Simulation summary

compound & symmetry & system & lab value & method & remark & result \\
\hline
WMo2S6 & - & sheet, +4.5% biaxial strain in its plane & - & DFT-PBEsol & - & electron affinity 4.8 eV \\
LiBiO3 & R3c & on the lattice of LiNbO3 & - & DFT-PBEsol & doubtful & static permittivity 15 \\
CdAl2O4 & R3m & - & - & DFT-r2SCAN & - & volume 11 Å³/atom \\
Sr2NiO2Br2 & I4/mmm & ferromagnetic order & - & r2SCAN+D3(BJ) & doubtful: it includes the strain energy of another functional's geometry & energy of formation -2.3 eV/atom \\
Hf5Ni3 & P4/mmm & - & - & SevenNet-0 (machine-learned potential) & - & volume 18 Å³/atom \\
CSe2 & P4_2/mnm & - & - & DD-r2SCANH & - & calculated smallest direct gap 4.489 eV \\
hafnon (HfSiO4) & - & biaxial ε∥ = +1%, (001) plane & unstrained HfSiO4 (amorphous): band gap = 6.0 eV & RS-DDH & - & calculated band gap 7.9 eV \\
Rb2FeF5 & P4/mmm & - & - & DFT-r2SCAN & - & net moment 0.0 μB/atom \\
Rh4Ga3Ge & R3 & - & - & DFT-PBEsol & - & density 10.35 g/cm³; mean distance to the nearest neighbour 2.492 Å; lattice constant a 6.828 Å; lattice constant c 8.266 Å; mean distance from the Rh site to its 13 nearest neighbours 2.752 Å \\
PbBPO5 & P3121 & at 3 GPa & PbBPO5 (P3121) at ambient pressure: volume = 11.55 Å³/atom (diffraction) & PET-MAD-S 1.6 (machine-learned potential) & - & volume 12 Å³/atom \\
monoclinic fergusonite LuNbO4 & - & +2% uniaxial deformation along [010], cell otherwise fixed & - & DFT-PBEsol & doubtful & mean electron mass 1.57 m_e \\
LiAgIn2Se4 & I-4 & +2% biaxial strain parallel to (100), zero out-of-plane strain & - & DFT-PBEsol & - & hole mass (harmonic mean over directions) 0.279 m_e; energy relative to the unstrained cell 5.619 meV/atom; mean in-plane stress, positive in tension 1.626 GPa \\
Rh3Cu2 & R-3m & - & - & DFT (LDA) & - & volume 13 Å³/atom \\
V6AgSe8 & R-3 & - & - & DFT-PBEsol & - & elastic constant C33 208.6 GPa; elastic constant C44 24.67 GPa; Poisson's ratio (Hill average) 0.346; longitudinal speed of sound in a polycrystal 4.223 km/s; transverse speed of sound in a polycrystal 2.048 km/s; elastic Debye temperature 259.9 K \\
HfTiPt10 & C2/m & - & - & SevenNet-l3i5 (machine-learned potential) & - & volume 16 Å³/atom \\
Ga4Al3As7 & R3 & - & - & PET-MAD-S 1.6 (machine-learned potential) & - & volume 23 Å³/atom \\